According to r2SCAN+rVV10, Cs2Hg3S4 (C2/c) (spin-unpolarized) has a mean atomic volume of 30 A^3/atom. As measured, Cs2Hg3S4 (Ibam) has a volume of 29.19 Å³/atom (293 K, diffraction).